Calculated properties

Task: estimate the hybrid DFT (HSE06) result for SnLiTeI (P4/nmm).
Answer: calculated minimum direct band gap 0.59 eV

Task: estimate the DFT (r2SCAN) result for PbAuPd (Pnma).
Answer: formation energy with respect to competing phases 16 meV atom⁻¹

Task: estimate the DFT (r2SCAN) result for MoN (R3̄m).
Answer: incompressibility 365 GPa
In the lab, MoN (P63mc) shows a bulk modulus of 345 GPa (powder, synchrotron X-ray diffraction in a diamond anvil cell).

Task: estimate the DFT (r2SCAN) result for Re₂K₄OCl₁₀ (I4/mmm).
Answer: maximum magnetic moment on an individual atom 1.06 μB, μ_0M 0.00 T and min(E_non-FM) − E_FM -302 meV per magnetic atom

Task: estimate the DFT (r2SCAN) result for Ti₃MgC₂ (P6₃/mmc).
Answer: magnetic moment 0.00 μ_B/atom

Task: estimate the DFT (PBE) result for GdLi₂CsI₆ (R3̄).
Answer: magnetic moment 0.70 μ_B/atom

Task: estimate the r2SCAN+rVV10 result for PdSe₄Cl₂ (I4mm).
Answer: volume 26.2 Å³ per atom

Task: estimate the hybrid DFT (HSE06) result for AuCl₂ (P1̄).
Answer: calculated minimum direct band gap 1.84 eV

Q: What does DFT (r2SCAN) give for CdBa₂H₆ (Fm3̄m)?
A: The volume is 15.2 Å³ per atom.

Task: estimate the DD-r2SCANH with spin-orbit coupling result for YKCs₂Br₆ (Fm3̄m).
Answer: energy by which the lowest direct gap exceeds the band gap with the DD-r2SCANH functional 0.00 eV

Task: estimate the GW (G0W0 from r2SCAN) result for RuPSe (P2₁/c).
Answer: calculated energy gap 0.66 eV

Task: estimate the r2SCAN+D4 result for SiI₂ (P1̄).
Answer: calculated energy gap 2.14 eV